With r2SCAN+U, we obtain for MgNiP4O12 (C2/c) a largest sphere-integrated spin magnetic moment of 1.74 μB, a splitting between spin-up and spin-down bands averaged over the top 1 eV of filled states of 0.020 eV, an average spin splitting in the lowest 1 eV of unoccupied states of 0.005 eV and a ΔE (lowest non-altermagnetic order minus lowest altermagnetic order) of 0.0 meV per magnetic atom.
With r²SCAN, we obtain for BaFeAl3 (Pm-3m) a largest sphere-integrated spin magnetic moment of 1.45 μB.
Calculations on YCrF6 (Fm-3m) with r2SCAN+U yield a largest sphere-integrated spin magnetic moment of 2.41 μB.
Calculations on CrN (chromium mononitride) (I4_1md) with r²SCAN yield a largest sphere-integrated spin magnetic moment of 1.46 μB and a ΔE (lowest non-altermagnetic order minus lowest altermagnetic order) of -46 meV per magnetic atom. When CrN (orthorhombic antiferromagnetic, Pnma) is measured, the ordered moment is 2.36 μB (for Cr, neutron diffraction).